Benchmark for Rb2B10O14(OH)4·H2O (P-1)

Volume. In the lab it is 10.92 Å³/atom (diffraction). Calculations give 10.79 Å³/atom with DFT (r2SCAN).